Simulation summary

formula; space group; method; remark; result; experimental value
CsGa3Ge3Te2; Amm2; r2SCAN; -; volume 29.1 Å³ per atom; -
NbTiB4; P6/mmm; r2SCAN; -; "density 5.75 g/cm³; energy above competing phases -4 meV/atom; cohesive energy 6.93 eV/atom; states at Fermi level 0.23 per eV per atom"; -
PtBaPH; P2_13; r2SCAN; -; volume 18.8 Å³ per atom; -
LuOI; P4/nmm; rev-vdW-DF2; -; volume 22.8 Å³ per atom; volume = 22.80 Å³/atom (293 K, diffraction)
SnLa6Sb; Fm-3m; r²SCAN+rVV10; -; volume 31.1 Å³ per atom; -
Hf2SmCsO6; Pmc2_1; r2SCAN; -; volume 14.1 Å³ per atom; -
YCuS2; P3m1; r²SCAN+rVV10; -; "density 4.50 g/cm³; energy above competing phases 21 meV/atom; cohesive energy 5.26 eV/atom"; -
CoNaCs2Cl6; Fm-3m; HSE06; -; theoretical least direct gap 3.03 eV; -
D022 Pd3Nb; I4/mmm; r2SCAN; -; phonon-limited resistivity at 300 K along the best direction in r2SCAN 11.21 μΩ cm; -
MgAl2O4 spinel; Fd-3m; r2SCAN; -; volume 9.4 Å³ per atom; volume = 9.45 Å³/atom (diffraction)
MgTl2SiSe4; C2/c; r²SCAN+rVV10; -; net moment 0.00 μB per atom; -
spinel In2ZnS4; -; r²SCAN+rVV10; -; static permittivity 12.6; -
K4SiO4; P21/c; r2SCAN; -; volume 17.5 Å³ per atom; volume = 17.59 Å³/atom (diffraction)
sodium beta-alumina (Al11NaO17); -; HSE06; without LO-TO splitting; top optical phonon 1136 cm⁻¹; -
ZrGeTe; P4/nmm; r²SCAN+D4; -; "plasmonic quality −ε1/ε2 at 633 nm 0.00; reflectance at 633 nm 38 %; share of sunlight that a flat surface absorbs 55 %; share of daylight that a film 10 nm thick passes 32 %"; -
TiRu2Sb; I4/mmm; r2SCAN; the magnetic order is undecided; "largest atomic moment 0.47 μB; magnetisation 0.19 T; size of the spin polarisation at Fermi level 89 %; lead of parallel spins over the best other order 2 meV per magnetic atom"; -